Computed values

[a Pourbaix diagram (r2SCAN, with tabulated energies of ions and oxides)] Ti8N5 in P-4m2, pH: 3: thermodynamic driving force for aqueous decomposition at pH 3 and a potential of 0.3 V = 2.20 eV per atom, mole fraction of constituent elements other than O and H leached or evolved as gas at 0.3 V, pH 3 = 38 %, Pilling–Bedworth ratio for the O-containing solids formed at pH 3 and 0.3 V = 1.7